Simulation summary

crystal; space group; system; functional; remark; result; expt.
WPtNi; Imm2, #44; shear strain of +1.2% between the [001] and [100] directions; PBEsol; -; "density of electronic states g(E) within roughly 0.2 eV on either side of the Fermi level 0.580 states/eV per atom; average vF 4.577 10⁵ m/s; E(ε) − E(0) 0.504 meV per atom; shear stress 0.984 GPa"; -
Pd2NiSi6; I4/mmm, #139; -; PBEsol; -; bulk modulus B 146 GPa; -
Ge (germanium); P63/mmc, #194; -; LDA; doubtful; average vF 12.30 10⁵ m/s; -
rock-salt LaP; Fm-3m; -; LDA; -; enthalpy of formation -1.57 eV atom⁻¹; formation enthalpy -72.2 kcal/mol (NaCl type)
Zr3N2O3; Cmcm; -; PBEsol; -; "lattice constant a 4.031 Å; lattice constant b 10.59 Å; unit cell dimension c 10.58 Å; mass per unit volume 5.144 g/cc; ⟨dNN⟩ 2.096 Å; shortest Zr–X distance (X in the first shell) 2.075 Å"; -
PbHfO3; Pm-3m; on the lattice of PbTiO3; LDA; -; me* 0.25 m0; -
TaNbCo6; Fm-3m; -; MACE-MPA-0 (machine-learned potential); -; "longitudinal acoustic velocity (polycrystalline average) 6.028 km/s; speed of sound (shear waves, polycrystal) 3.247 km/s; elastic Debye temperature θD 469.1 K"; -
In8Te3Se3S2; Pm, #6; -; LDA; doubtful: it includes the strain energy of another functional's geometry; enthalpy of formation -0.40 eV atom⁻¹; -
orthorhombic PdSn; -; -; SevenNet-l3i5 (machine-learned potential); -; average volume per atom 20.0 Å3/atom; volume 18.74 Å³/atom (diffraction)
BiSbTe3; Pmc21, #26; +0.8% equibiaxial strain in (001); PBE+D3(BJ); -; me* 0.10 m0; -
TiVO4; I-4m2, #119; under biaxial strain of -3% in the (110) plane, other dimensions fixed; PBE; -; "⟨dNN⟩ 1.891 Å; shortest Ti–X distance (X in the first shell) 1.898 Å; longest center-to-vertex distance in the Ti coordination polyhedron 2.011 Å"; -
Sc2SeTe2; -; sheet; PBEsol; doubtful: the gap is so narrow that the bands may be crossed or inverted; computed direct band gap 0.854 eV; -